Se2S (space group No. 5); r²SCAN+rVV10; atomic volume 26 Å^3/atom
K3Ba2La3Pt4Zn4C12 (space group No. 156); r²SCAN+rVV10; atomic volume 20 Å^3/atom
Pb2Ti12W6N21 (space group No. 147); r²SCAN; total magnetic moment per atom 0.0 μB/atom
GeTeO5 (space group No. 14), carriers: electrons; HSE; HSE06 electron effective mass along the lightest direction 0.27 m_0; largest principal electron effective mass (HSE06) 0.35 m_0; assured DOS mass m_d* for electrons from HSE06 0.30 m_0; HSE06 Fermi surface complexity factor for electrons 1; assured Fermi surface complexity factor for electrons from HSE06 1; minimum same-k energy spacing from the lowest conduction band to the next near the conduction band minimum in HSE06 1.58 eV
RbNbO2 (space group No. 194); HSE; theoretical lowest direct bandgap 2.18 eV; theoretical E_gap with SO coupling 1.46 eV
Sc3Al (space group No. 194); r²SCAN; formation energy from the elements -0.3 eV/atom
BaTeSe2 (space group No. 113); r²SCAN+rVV10; shear modulus μ 25 GPa; E-modulus 61 GPa
TiTa3Ni12 (space group No. 42); r²SCAN; shear modulus μ 86 GPa; E-modulus 229 GPa
MgPt2Sn3 (space group No. 122); GGA-PBEsol; bulk modulus B 101 GPa
Y6Ni23 (space group No. 225), compare: mixture; LDA; DFT-LDA atomic volume 13.03 Å^3/atom; E_form calculated within the LDA -0.341 eV/atom; largest atomic magnetic moment in the local density approximation 0.14 Bohr magnetons
YNi2 (space group P6/mmm); r²SCAN; bulk modulus B 112 GPa
ScI2Cl (space group No. 12); HSE; theoretical band-gap energy 3.1 eV
(101)-oriented HfZnGa5P7 surface (space group No. 21); r²SCAN; specific surface energy 0.9 J/m²
Tl3HgRu4O14 (space group R-3m); r²SCAN; atomic volume 12 Å^3/atom
Ca5Si4B30 (space group No. 65); r²SCAN; formation energy from the elements -0.4 eV/atom
CoPt (space group No. 194); r²SCAN; formation energy from the elements -0.1 eV/atom [experiment: CoPt (P4/mmm): formation enthalpy = -25 kJ/mol (thermochemical compilation)]
Mg3Ga6As8 (space group P3m1); r²SCAN; atomic volume 23 Å^3/atom
(010)-oriented CsNbWO5F2 surface (space group No. 31); r²SCAN+rVV10; specific surface energy 0.4 J/m²
Cu2Cr3IrSe8 (space group No. 212); r²SCAN; shear modulus μ 31 GPa; E-modulus 83 GPa
Zr2Fe3Ni (space group No. 194); r²SCAN; mean energy for a set of vacant lattice sites 2.41 eV
Mg3Mo3O8 (space group P21); r²SCAN+U; total magnetic moment per atom 0.0 μB/atom
(010)-oriented LiLa2TaO6 surface (space group No. 14); r²SCAN; specific surface energy 1.0 J/m²
Hf3GaC2 (space group No. 166); r²SCAN; atomic volume 15 Å^3/atom
Mn2Co12Ir12B (space group P3), (0001) surface, slab: large; r²SCAN; adsorption energy of H2O calculated with the r²SCAN functional -0.62 eV; adsorption energy of NH3 calculated with the r²SCAN functional -1.02 eV; ΔE_ad(H2O) − ΔE_ad(NH3) from DFT with r²SCAN 0.40 eV
NdZnAsO (space group No. 166); HSE; mass density 6.62 g/cm^3; E_compound − E_competing phases 10 meV per atom
Rb3SrIO6 (space group No. 15); HSE; theoretical lowest direct bandgap 3.63 eV
Sc5O3N3 (space group Cmcm), neutral N vacancy; r²SCAN; M_tot(with vacancy) − M_tot(pristine) 0.00 Bohr magnetons
CsAuO2 (space group No. 63); r²SCAN; atomic volume 25 Å^3/atom
HgCd2SeS2 (space group Cmc21), interstitial H; a hydrogen-like model (on r²SCAN's band mass) (remark: a hydrogen-like estimate); depth of the donor charge transition level from the CBM 0.01 eV; depth ΔE of the deepest defect level from the closer of E_c and E_v 0.01 eV
Na2IrN (space group No. 71); r²SCAN; total magnetic moment per atom 0.0 μB/atom
CoNi3Pd2 (space group C2/m); r²SCAN; largest atomic magnetic moment 2.18 Bohr magnetons; μ_0M_s 0.79 T; absolute spin polarisation at the Fermi level 67 %; E(lowest non-FM order) − E(FM) 27 meV per magnetic atom
U2B2O8(SeO3) (space group No. 2); r²SCAN+D4; mass density 5.44 g/cm^3; E_compound − E_competing phases 24 meV per atom